We ran DFT (r2SCAN) on K2GaCoO4 (space group Pm, no. 6) and found that its maximum phonon frequency at Γ (simulation cell) is 682.2 cm-1 and its largest local magnetic moment (spin contribution) is 1.708 μ_B.
When Y2NiSi (space group Amm2, no. 38) is calculated with DFT (PBEsol), the density of states within about 0.2 eV of the Fermi energy is 0.853 states/eV per atom, the Fermi velocity averaged over the Fermi surface is 2.263 10⁵ m/s, the Hill shear modulus is 36.06 GPa, the Hill Young's modulus EH is 94.39 GPa, the Poisson's ratio νH in the Hill approximation is 0.309 and the polycrystalline P-wave velocity is 4.946 km s⁻¹.
When FeNi3 (Pm-3m) is measured, the ordered moment is 3 μB (for Fe, ordered alloy, approximate value, neutron scattering). When FeNi3 (space group I4/mmm, no. 139) is calculated with DFT (LDA), the density of states within about 0.2 eV of the Fermi energy is 1.059 states/eV per atom, the Fermi velocity averaged over the Fermi surface is 2.277 10⁵ m/s, the spin polarization near EF is -64.97 % and the largest local magnetic moment (spin contribution) is 2.671 μ_B.
When ordered CaGa1.5Al0.5 (space group Cm, no. 8) is calculated with hybrid DFT (HSE06), the heat of formation is -0.48 eV atom⁻¹.
We ran hybrid DFT (HSE06) on Nb2VW (space group Fm-3m) and found that its heat of formation is 0.02 eV atom⁻¹.
When BiGaTe3 (space group Cmc21, no. 36) is calculated with rVV10, the hole effective mass (harmonic mean over directions) is 0.642 m_0.
We ran TPSSh on K3P (space group P63/mmc, no. 194) and found that its volume is 36.1 Å3/atom.
In the lab, NaMgSb (P4/nmm) shows a volume of 27.57 Å³/atom (diffraction). When NaMgSb (space group F-43m) is calculated with WC, the volume is 27.8 Å3/atom.
We ran r²SCAN+rVV10 on Ir2CoAl3 (space group P4/mmm, no. 123) and found that its heat of formation is -0.87 eV atom⁻¹.
We ran hybrid DFT (HSE06) on In3Al4P4As3 (space group R3m, no. 160) (lattice parameters set to In3Ga4P4As3 values) and found that its computed band gap is 1.54 eV.
When HgSnGaF6 (space group P3) is calculated with rVV10, the heat of formation is -2.16 eV atom⁻¹.
When KAuSe (Cmcm) is measured, the volume is 29.27 Å³/atom (diffraction). We ran MS2 on KAuSe (space group Cmcm, no. 63) and found that its volume is 29.7 Å3/atom.
We ran BEEF-vdW on K2MgCdAs2 (space group P-4m2, no. 115) (remark: without LO-TO splitting) and found that its highest phonon wavenumber at q = 0 (without LO–TO splitting) is 249 cm-1.
When Ni2CuSn (space group I4/mmm, no. 139) is calculated with DFT (r2SCAN), the length of lattice vector a is 3.857 Å, the c is 6.951 Å, the ρ is 9.621 g cm⁻³, the average distance from each atom to its closest neighbor is 2.596 Å, the min. Cu–1NN distance is 2.596 Å and the longest center-to-vertex distance in the Cu coordination polyhedron is 2.728 Å.
When Al2CF2 (space group P-3m1, no. 164) is calculated with DFT (r2SCAN), the ρ is 3.243 g cm⁻³, the average distance from each atom to its closest neighbor is 2.037 Å, the length of lattice vector a is 2.981 Å, the c is 6.918 Å and the average of the 7 shortest interatomic distances from the Al site is 2.136 Å.
When AuCd-type MoPt (ε_biax = -2.4% in the (010) plane, all other strains zero) is calculated with r²SCAN+SOC, the density of states within about 0.2 eV of the Fermi energy is 0.672 states/eV per atom, the Fermi velocity averaged over the Fermi surface is 3.724 10⁵ m/s, the strain-induced change in total energy is 42.51 meV per atom and the average in-plane stress (σxx + σyy)/2 (tensile > 0) is -19.84 GPa.
When La3ScS6 (space group P3m1, no. 156) is calculated with DFT (PBEsol), the elastic stiffness c13 is 55.28 GPa, the elastic stiffness c33 is 66.67 GPa, the elastic stiffness c44 is 41.98 GPa, the Poisson's ratio νH in the Hill approximation is 0.390, the polycrystalline P-wave velocity is 4.400 km s⁻¹ and the speed of sound (shear waves, polycrystal) is 1.868 km s⁻¹.
When Ag2CdSiSSe3 (space group Cm, no. 8) is calculated with DFT (r2SCAN) (remark: without LO-TO splitting), the highest phonon wavenumber at q = 0 (without LO–TO splitting) is 471 cm-1.
When ordered Sn0.4Ge0.6 (space group R3m, no. 160) is calculated with DFT (PBEsol), the density of states within about 0.2 eV of the Fermi energy is 0.059 states/eV per atom, the Hill shear modulus is 31.64 GPa, the Hill Young's modulus EH is 79.49 GPa, the elastic stiffness c11 is 100.2 GPa, the elastic stiffness c12 is 35.15 GPa and the elastic stiffness c13 is 27.39 GPa.
We ran DFT (LDA) on CaP2O6 (space group C2/m, no. 12) and found that its softest optical mode frequency at q = 0 (negative if unstable) is -404.1 cm-1.
We ran DFT (PBEsol) on Ga7AlAs7Sb (space group R3m, no. 160) and found that its bulk modulus B is 66 GPa.
Experiment gives unstrained ZnS (F-43m) a volume of 20.51 Å³/atom (diffraction). We ran Stillinger-Weber (force field) on zincblende ZnS (+2% axial strain in the [001] direction) and found that its volume is 19.9 Å3/atom.
We ran TM on Hf5Ag (space group P4/mmm, no. 123) and found that its heat of formation is 0.00 eV atom⁻¹.
We ran DFT (PBEsol) on MoW3N2 (space group Pmm2) and found that its volume is 11.9 Å3/atom.